WRu3 [I4/mmm]; r²SCAN; resistivity ρ at 300 K 14.4 uOhm cm
TiMoC$_{2}$ [No. 160]; HSE03; volume 10.1 A^3/atom
Ni2Pt [P-3m1]; PBEsol+SOC; magnetic moment per atom 0.54 μB per atom
ordered Ge$_{0.75}$Si$_{0.25}$O$_{2}$ [No. 47]; PET-OMAD-S (machine-learned potential); incompressibility 238 GPa
nickel disilicide [No. 140]; WC; volume 12.3 A^3/atom; vs expt.: NiSi2 (Fm-3m): volume = 13.17 Å³/atom (diffraction)
Hf$_{3}$V$_{2}$In [No. 65]; HISS; lowest optical-branch frequency at the BZ center (negative for an imaginary mode) 46.93 cm⁻¹
Hf3Te2Se [R32]; LDA (remark: without LO-TO splitting); top zone-centre optical mode 209 cm⁻¹
aluminum orthoniobate [No. 119], Imm2 before geometry optimization; SCAN+rVV10; volume 11.3 A^3/atom
CaPbN$_{2}$ [No. 122]; mTASK; electron effective mass 0.45 m₀
Sr$_{2}$Al$_{3}$Sn [No. 166]; GGA-PBEsol; bulk resistivity × MFP, basal plane 16.28 10⁻¹⁶ Ω m²; ρ$_{0λ}$ along c 14.50 10⁻¹⁶ Ω m²; Hill-averaged Poisson ratio 0.215; v$_{L}$ (polycrystal) 4.754 km s⁻¹; transverse acoustic velocity v$_{T}$ in polycrystalline form 2.865 km s⁻¹; Debye temperature (elastic) 326.7 K
Cs$_{2}$Al$_{2}$As$_{2}$S [No. 12], 8 GPa; HSE; lowest optical-branch frequency at the BZ center (negative for an imaginary mode) 62.71 cm⁻¹
ordered LaP$_{0.5}$Sb$_{0.5}$ [No. 123]; TM; ΔH$_{f}$ -1.36 eV/atom
LuTaS$_{4}$ [No. 15], +0.5% [001] uniaxial strain; HSE12+SOC (remark: without LO-TO splitting); top zone-centre optical mode 449 cm⁻¹
ordered MgSiP$_{1.5}$Sb$_{0.5}$ [No. 5]; SevenNet-l3i5 (machine-learned potential); lowest optical-branch frequency at the BZ center (negative for an imaginary mode) 87.58 cm⁻¹
HP-clinoenstatite magnesium metasilicate, (001) in-plane biaxial strain of -2.25%, no out-of-plane cell relaxation; HSE; calculated bandgap 6.85 eV; vs expt.: unstrained MgSiO3 (enstatite, Pbca): band gap = 8.8 eV (300 K, normal-incidence specular reflectance)
CsNa$_{2}$As [No. 225]; GGA-PBEsol; ΔH$_{f}$ -0.29 eV/atom